Simulation summary

Formula	Space group	System	Theory	Remark	Result	experimental value
Ca$_{3}$PIBr$_{2}$	No. 123	-	LDA	-	harmonic average of the effective mass of holes over crystal directions 0.355 m_0	-
BaSbO3	C2/m	on the lattice of BaBiO3	r²SCAN	-	mean nearest-neighbour distance 2.251 angstrom; average nearest-neighbor distance at the 6-coordinate Sb site 2.186 angstrom	-
MgSbSe2Br	C2/m	-	LDA	-	volume 24.9 A^3/atom	-
velikite (SnHgCu$_{2}$S$_{4}$)	-	-0.8% uniaxial strain along [100]	HSE06	-	calculated lowest direct bandgap 0.823 eV; energy relative to the unstrained structure 0.204 meV atom⁻¹; uniaxial tensile stress (negative in compression) -0.365 GPa	unstrained SnHgCu2S4 (I-42m): band gap = 0.83 eV (powder, UV/Vis/NIR diffuse reflectance)
AlFe$_{2}$Zr$_{2}$	No. 71	-3% uniaxial strain along [100]	LDA	-	mean density of states in a window of roughly ±0.2 eV centred on E$_{F}$ 0.784 states/eV per atom	-
TiAg$_{2}$Li$_{2}$S$_{4}$	No. 121	-	SG4	doubtful: it includes the strain energy of another functional's geometry	heat of formation -0.88 eV/atom	-
1T-tin diselenide	-	+2% uniaxial strain along [0001], other dimensions held	LDA (VWN)	-	calculated lowest direct bandgap 1.022 eV	unstrained SnSe2 (CdI2 type, P-3m1): smallest direct gap = 1.97 eV (single crystal, 77 K, allowed direct transitions, optical absorption edge)
GaZr$_{2}$N	No. 166	-	SevenNet-0 (machine-learned potential)	-	bulk modulus 137 GPa	-
CuNb$_{2}$C	No. 166	-	optB88-vdW	-	calculated band gap 0.00 eV	-
La$_{2}$AsSe	No. 166	-	OFR2	-	volume 28.1 A^3/atom	-
In$_{2}$AuBaGe	No. 107	-	HSE06	without LO-TO splitting	highest phonon wavenumber at q = 0 (without LO–TO splitting) 180 cm-1	-
AlAu	No. 198	on the lattice of PtAl	r²SCAN	-	mean nearest-neighbour distance 2.538 angstrom; average nearest-neighbor distance at the 7-coordinate Au site 2.609 angstrom	-